At the HSE06 level, NaPbNbTcO₆ [Cm, #8] shows a density of 7.01 g/cm³.
At the r²SCAN+rVV10 level, PbPtTe [Pca21] shows a density of 12.07 g/cm³, an energy above competing phases of 5 meV/atom, a cohesive energy of 4.32 eV/atom and a states at Fermi level of 0.16 per eV per atom.
According to r²SCAN+D4, C₅H₁₀PN [P1, #1] has a net magnetic moment of 0.00 μB per atom.
At the r2SCAN level, Hf₂Si₂AsSe [P4/nmm, #129] (no spin) shows a volume of 17.9 Å³ per atom.
At the r2SCAN level, VMoCr₂Ge [R3m, #160] shows a formation energy of -0.12 eV per atom.
According to the Hubbard-I limit (on PBEsol, with multiplets scaled to measurement), SmAsTe [Pnma, #62] has a height of the empty 4f level above the Fermi level of 1.68 eV and a valence of the lanthanide in the Hubbard-I limit of 3.
At the r2SCAN level, CaLu₂HfO₆ [Pc, #7] shows a density of 8.56 g/cm³, an energy above competing phases of 46 meV/atom and a cohesive energy of 7.13 eV/atom.
At the PBE level, KAgF₄ [I4/mcm, #140] shows a volume of 18.1 Å³ per atom. As measured, KAgF4 (I4/mcm) has a volume of 16.46 Å³/atom (diffraction).
At the r²SCAN+rVV10 level, Ca₂SCl₂ [P3̄m1, #164] shows a step in the vacuum level across a free layer of 0.00 eV.
At the r2SCAN level, ZrFe₃CoP₂ [R3m, #160] shows a calculated band gap of 0.00 eV.
At the PBE level, CsSbF₆ [P6₃mc, #186] shows a density of 2.01 g/cm³, an energy above competing phases of 34 meV/atom and a cohesive energy of 3.83 eV/atom.
According to r²SCAN+rVV10, ordered Rb₀.₅Li₀.₅SbO₃ [P3̄1m, #162] has a bulk modulus of 60 GPa.